{"formula": "CaZnGeS4", "sg": "I-4", "xc": "DFT (PBEsol)", "incompressibility [GPa]": 39}
{"formula": "NaC", "sg": "Immm", "xc": "HSE06 hybrid DFT", "calculated band gap [eV]": 4.81}
{"formula": "K3RbCu2Sb2", "sg": "Pm", "xc": "DFT (PBEsol)", "average volume per atom [Å³/atom]": 32.3}
{"formula": "Ga3AlP3N", "sg": "Pmm2", "xc": "OFR2", "average volume per atom [Å³/atom]": 17.3}
{"formula": "HfAg2Au", "sg": "I4/mmm", "xc": "HSEsol", "calculated band gap [eV]": 0.00}
{"formula": "CaInAlCl5F", "sg": "P1", "xc": "DFT (PBEsol)", "incompressibility [GPa]": 16}
{"formula": "BaInBi", "sg": "P3m1", "xc": "PET-MAD-S 1.6 (machine-learned potential)", "softest optical mode frequency at q = 0 (negative if unstable) [cm-1]": 76.54}
{"formula": "Sc2RuIn", "sg": "P4/mmm", "xc": "mBEEF", "average volume per atom [Å³/atom]": 19.4, "experimental value": "volume 19.23 Å³/atom (293 K, diffraction)"}
{"formula": "Ga3BNAs3", "sg": "Pmm2", "xc": "PET-OMat-S (machine-learned potential)", "average volume per atom [Å³/atom]": 17.8}
{"formula": "BaAuSn3", "sg": "I4mm", "xc": "HSE06 hybrid DFT", "remark": "without LO-TO splitting", "top zone-centre optical mode [cm-1]": 168}
{"formula": "LaAuN", "sg": "P4/nmm", "xc": "DFT (PBEsol)", "elastic constant C33 [GPa]": 217.4, "elastic constant C44 [GPa]": 53.60, "isotropically averaged Drude plasma energy [eV]": 4.178, "unscreened plasma energy in the basal plane [eV]": 3.769, "intraband plasma frequency ω_p (E ∥ c) [eV]": 4.894, "direction-averaged ρλ [10⁻¹⁶ Ω m²]": 17.63}
{"formula": "Al5Si", "sg": "Cmmm", "xc": "SG4", "density of states N(E) averaged over approximately E_F ± 0.2 eV [states/eV per atom]": 0.412}
{"formula": "Cu2PtIn", "sg": "I4/mmm", "xc": "DFT-LDA", "density of states N(E) averaged over approximately E_F ± 0.2 eV [states/eV per atom]": 0.332, "average electron speed at the Fermi level [10⁵ m/s]": 10.28}
{"formula": "K4AuCl3", "sg": "Pm-3m", "xc": "HSE06 hybrid DFT", "ΔE_f [eV/atom]": -1.57}
{"formula": "HfTi2GeO8", "sg": "Cmmm", "xc": "DD-RSH-CAM", "calculated band gap [eV]": 4.40}
{"formula": "Co3PtN", "sg": "Pm-3m", "case": "-1% biaxial strain in the (001) plane", "xc": "HSE06 hybrid DFT", "remark": "without LO-TO splitting", "top zone-centre optical mode [cm-1]": 700}
{"formula": "Heusler HfPd2Sn", "sg": "Fm-3m", "xc": "PET-OMat-S (machine-learned potential)", "average volume per atom [Å³/atom]": 18.0}
{"formula": "AgPd2Sn", "sg": "P4/mmm", "xc": "r2SCAN meta-GGA", "crystal density [g/cm3]": 10.80, "mean nearest-neighbor separation [angstrom]": 2.812, "average distance between Pd and its 12 nearest neighbours [angstrom]": 2.902, "average distance between Ag and its 12 nearest neighbours [angstrom]": 2.902}
{"formula": "PdCuS2", "sg": "Pmna", "xc": "r2SCAN meta-GGA", "electron-phonon coupling constant λ": 0.219, "electronic mean free path at T = 300 K [nm]": 9.193}
{"formula": "ScAg2InO4", "sg": "P-3m1", "xc": "SCAN", "remark": "doubtful: it includes the strain energy of another functional's geometry", "ΔE_f [eV/atom]": -1.91}
{"formula": "ordered Cd0.75Hg0.25Te", "sg": "Amm2", "xc": "DFT (PBEsol)", "ΔE_f [eV/atom]": -0.27}
{"formula": "Ca3Zn3BiP2H3", "sg": "R3", "xc": "WC", "calculated lowest direct bandgap [eV]": 1.451}
{"formula": "YZrCu2Al2", "sg": "P-6m2", "xc": "r2SCAN meta-GGA", "ΔE_f [eV/atom]": -0.44}
{"formula": "BaSr2Mg", "sg": "P4mm", "xc": "OFR2", "density of states N(E) averaged over approximately E_F ± 0.2 eV [states/eV per atom]": 1.171, "average electron speed at the Fermi level [10⁵ m/s]": 2.552}